Simulation summary

Cu$_2$MgSnTe$_4$ (I-4) / HSE06 / calculated least direct gap: 0.78 eV
1T-GeS$_2$ / vdW-DF-cx / calculated least direct gap: 1.16 eV
Bi$_2$Si$_3$O$_9$ (P6$_3$/m) / HSE06 / calculated least direct gap: 5.09 eV
Tl2Sn2S5 (C2/c) / HSE06 / calculated least direct gap: 2.19 eV / calculated band gap with spin-orbit coupling: 2.10 eV; vs lab value: band gap 1.17 eV
NaLi$_2$Al$_3$Sb$_2$Te$_2$Br$_2$ (Pmc2$_1$) / HSE06 / calculated least direct gap: 2.05 eV
AgInZrF$_8$ (Cc) / HSE06 / calculated least direct gap: 4.93 eV / calculated band gap with spin-orbit coupling: 4.78 eV / density: 4.99 g/cm³ / energy above competing phases: 20 meV/atom
Zn7Al22O40 (P1) / HSE06 / calculated least direct gap: 5.84 eV
Ruddlesden-Popper Ba$_2$PbO$_4$ / HSE06 / calculated least direct gap: 3.11 eV / calculated band gap with spin-orbit coupling: 2.42 eV; vs lab value: optical gap 1.45 eV (from a Tauc plot, at an unstated temperature, by diffuse reflectance, on a powder)